| formula | space group | case | functional | net magnetic moment μ [μB per atom] | measured |
|---|---|---|---|---|---|
| MnCo2Al | Fm-3m | +1.5% biaxial strain in the (001) plane, other dimensions held | TASK | 1.27 | unstrained MnCo2Al (Fm-3m): saturation moment per atom 1.018 μB |